Computed values

In2GaP2As (space group Imm2), +0.75% biaxial strain in the (001) plane
functional: DFT-PBE
V/N: 25.7 Å³ per atom

B20 PtAl
functional: DFT (r2SCAN)
lattice parameter a: 4.878 Å
ρ_calc: 12.71 g/cm^3
average nearest-neighbor distance ⟨d_NN⟩: 2.604 Å
minimum first-shell coordination distance d_min of Pt: 2.604 Å
distance from Pt to its farthest first-shell neighbor: 2.626 Å
experimental value: a = 4.863 Å (FeSi type, powder XRD with LaB6 standard), density 12.8 g/cm³ (X-ray)